First-principles data

Experimentally, BaIrO3 (Pm-3m) has a = 4.101 Å (diffraction). According to r2SCAN+D4, BaIrO<sub>3</sub> (Pm-3m, no. 221) has a unit cell dimension a of 4.017 Å.